Formula, Symmetry, Method, Remark, Result, lab value
platinum, P63/mmc, r2SCAN, -, volume 15 Å³ per atom, Pt (Fm-3m): volume 15.08 Å³/atom (diffraction)
AsBaBiMn2, I4mm, PBEsol, not the ground state, net moment 0.9 μB per atom, -